With HSE06@PBE, we obtain for Ge3Si3N8 [C2] (+1.5% biaxial strain in the (001) plane) a computed VBM–CBM gap of 4.24 eV.
Calculations on rhombohedral lithium hafnium tungsten sulfide (Li2HfWS6) [R3] with HSE06@PBE yield a computed VBM–CBM gap of 1.45 eV.
Calculations on LiZnPS4 [I-4] (at 0.5 GPa) with r²SCAN yield a computed Eg (direct) of 3.490 eV.
Calculations on rhombohedral ordered InGa0.5Al0.5S3 [R3] with GGA-PBE yield a mean atomic volume of 20.4 Å³/atom.
With r²SCAN+rVV10, we obtain for cubic hafnium niobium oxide (Hf3NbO8) [Pm-3m] a vL (polycrystal) of 6.688 km s⁻¹, a polycrystalline transverse sound velocity of 3.489 km s⁻¹ and a Debye characteristic temperature from elastic data of 530.9 K.
With GGA-PBEsol, we obtain for Y3ScO6 [R3] (+1% biaxial strain in the (10-10) plane) (remark: doubtful) a hole effective mass mh* harmonically averaged over directions of 2.342 m_0.
Calculations on trigonal scandium indium gallium oxide (ScInGa2O6) [P3m1] with GGA-PBEsol yield a bulk modulus K of 179 GPa.
With GGA-PBE, we obtain for tetragonal ordered Ba0.5Ca0.5HfO3 [I4mm] a mean atomic volume of 14.4 Å³/atom.
With DFT-LDA, we obtain for ZrSi2O6 [C222] (-1.2% biaxial strain in the (001) plane) a CBM effective mass of 0.57 m_0.
With SCAN, we obtain for tetragonal LiLaSb2O7 [I-4m2] (-3% biaxial strain in the (001) plane) a CBM effective mass of 0.30 m_0.
With rSCAN, we obtain for Mn2SeSO8 [Amm2] (no spin) a computed VBM–CBM gap of 0.00 eV.
Calculations on rhombohedral bismuth iron oxide (BiFeO3) [R3c] with PET-OMat-S (machine-learned potential) (remark: not the ground state) yield a mean atomic volume of 12.9 Å³/atom. Experimentally, it has a volume of 12.46 Å³/atom (298 K, diffraction).
With GW (G0W0@PBE), we obtain for tetragonal TaO2Cl [P4/mmm] a computed VBM–CBM gap of 2.20 eV.
With GGA-PBEsol, we obtain for orthorhombic SrBiO2Cl [Cmcm] a density ρ of 6.171 g/cm^3, a mean nearest-neighbour (NN) spacing of 2.461 Å, a unit-cell edge length a of 5.692 Å, a cell length b of 12.29 Å, a c lattice constant of 5.601 Å and a mean Sr-site bond distance (CN = 4) of 2.454 Å. In experiments on SrBiO2Cl (Cmcm), a = 5.711, b = 12.408, c = 5.589 Å (powder X-ray diffraction, on the paper's own axes).
Calculations on orthorhombic Ca2OF2 [Cmmm] (on the lattice of Sr2OF2) with GGA-PBE yield a CBM effective mass of 0.55 m_0.
Calculations on HfVO4 [P-4m2] with GGA-PBEsol yield a mean atomic volume of 10.0 Å³/atom.
Calculations on rhombohedral potassium lithium lutetium chloride (K2LiLuCl6) [R-3m] with DFT-LDA yield a formation energy per atom of -2.25 eV atom⁻¹.
Calculations on orthorhombic ordered Ga0.75Al0.25P0.5Sb0.5 [Pmm2] with r²SCAN+D3(BJ) (remark: doubtful: it includes the strain energy of another functional's geometry) yield a formation energy per atom of -0.32 eV atom⁻¹.
With rev-vdW-DF2, we obtain for monoclinic MoSn2S3Se3 [Cm] a mean atomic volume of 23.6 Å³/atom.
Calculations on CaSrTi2O6 [P4/mmm] with MACE-MPA-0+D3(BJ) (machine-learned potential) yield a mean atomic volume of 11.8 Å³/atom.
With GGA-PBEsol, we obtain for orthorhombic GePN3 [Amm2] a CBM effective mass of 0.44 m_0.
Calculations on hexagonal manganese silicide (Mn5Si3) [P6_3/mcm] (+1% uniaxial strain along [11-20]) with GGA-PBEsol yield a c lattice constant of 4.533 Å, a density ρ of 6.755 g/cm^3, a mean nearest-neighbour (NN) spacing of 2.288 Å, a minimum distance from Si to its nearest neighbors of 2.287 Å, a maximum first-shell Si–neighbour separation r_max of 2.691 Å and a mean lateral strain ε_lat of -0.247 %. In the lab, unstrained Mn5Si3 (P63/mcm) shows a = 6.912, c = 4.812 Å. In the lab, unstrained Mn5Si3 (hexagonal, P63/mcm) shows a density of 6.01 g/cm³.
With WC, we obtain for tetragonal Cu3Ni intermetallic [I4/mmm] (-2% uniaxial strain along [100]) (remark: doubtful: the average over energy may be far from the value at the Fermi level itself, and can even change the other way) a D(E) averaged from about 0.2 eV below to about 0.2 eV above EF of 0.478 states/eV per atom.
With GGA-PBEsol, we obtain for tetragonal niobium telluride (NbTe4) [P4/mcc] a unit-cell edge length a of 6.497 Å, a c lattice constant of 6.770 Å, a density ρ of 7.012 g/cm^3 and a mean nearest-neighbour (NN) spacing of 2.867 Å. In experiments on it, a = 6.362, c = 6.837 Å (diffraction).
Calculations on trigonal gallium aluminum nitride (Ga5AlN6) [P31m] with vdW-DF-cx yield a CBM effective mass of 0.18 m_0.
With PBE+U, we obtain for a sheet of CuF2 an electron affinity of 5.52 eV.
Calculations on hexagonal indium beryllium arsenide (InBeAs) [P6_3/mmc] with GGA-PBEsol (remark: doubtful) yield a bulk modulus K of 58 GPa.
Calculations on NdC3O6H3 [R3m] with GGA-PBEsol yield a mean atomic volume of 10.0 Å³/atom. Experimentally, it has a volume of 10.12 Å³/atom (296 K, diffraction).
With GGA-PBE, we obtain for hexagonal ordered Sc0.5Al0.5N [P-6m2] (on the lattice of GaAlN2) a mean nearest-neighbour (NN) spacing of 1.917 Å and a mean Sc-site bond distance (CN = 3) of 1.917 Å.
Calculations on Zn2Hg4S3Te3 [P3m1] with GGA-PBEsol yield a formation energy per atom of -0.23 eV atom⁻¹.
Calculations on tetragonal FeCoPd intermetallic [I4mm] with GGA-PBEsol yield a density ρ of 9.947 g/cm^3, a mean nearest-neighbour (NN) spacing of 2.458 Å, a unit-cell edge length a of 2.722 Å and a mean Pd-site bond distance (CN = 12) of 2.664 Å.
With GGA-PBE, we obtain for monoclinic scandium gallium aluminum oxide (ScGa2AlO6) [Cm] (-1.5% biaxial strain in the (100) plane) a computed VBM–CBM gap of 2.78 eV.